Simulation summary

Pd2MnSn in Fm-3m by LAK -> net magnetic moment 1.10 μB per atom [measured: saturation moment per atom 1.058 μB (saturation magnetisation)]